Calculated properties

crystal	space group	system	theory	B0 [GPa]	experiment
zinc-blende MgSe	F-43m	-	PET-OMAD-S (machine-learned potential)	44	MgSe (Fm-3m): bulk modulus 62.8 GPa (powder, energy-dispersive X-ray diffraction under pressure)
bcc Na	-	-	DFT-LDA	9	bulk modulus 6.4 GPa (bcc)
Al2 N1 P1	R3m	-	PET-OMAD-S (machine-learned potential)	115	-
face-centered cubic Li	-	-	GGA-PBE	14	Li (bcc, Im-3m): bulk modulus 12.1 GPa (single crystal, from stiffness constants)
Lu1 Ru2 Ti1	Fm-3m	-	PET-OMAD-S (machine-learned potential)	168	-
Hg1 Se2 Zn1	P-4m2	-	GGA-PBEsol	57	-
Ir1 Mo1 Ta1 W1	F-43m	-	GGA-PBEsol	295	-
Hg1 O2 Rb2	I4/mmm	-	GGA-PBEsol	28	-
LiAu5	F-43m	-	GGA-PBEsol	121	-
Fe1 Ti2	I4/mcm	-	PET-OMAD-S (machine-learned potential)	138	-
Ti2RuCu	P4/mmm	-	PET-OMAD-S (machine-learned potential)	160	-
Hf1 Mo1 N1	P3m1	-	PET-OMat-S (machine-learned potential)	217	-
rock-salt LiI	-	-	GGA-PBEsol	23	bulk modulus 16.84 GPa (NaCl structure, Murnaghan fit to 45 kbar, piston displacement compression)
HfMoCP	P3m1	-	GGA-PBEsol	221	-
cubic Na3Sb	-	-	PET-OMAD-S (machine-learned potential)	22	-
Ge1 O4 Sn1	I-4m2	biaxially strained by -1.5% in the (100) plane	GGA-PBEsol	176	-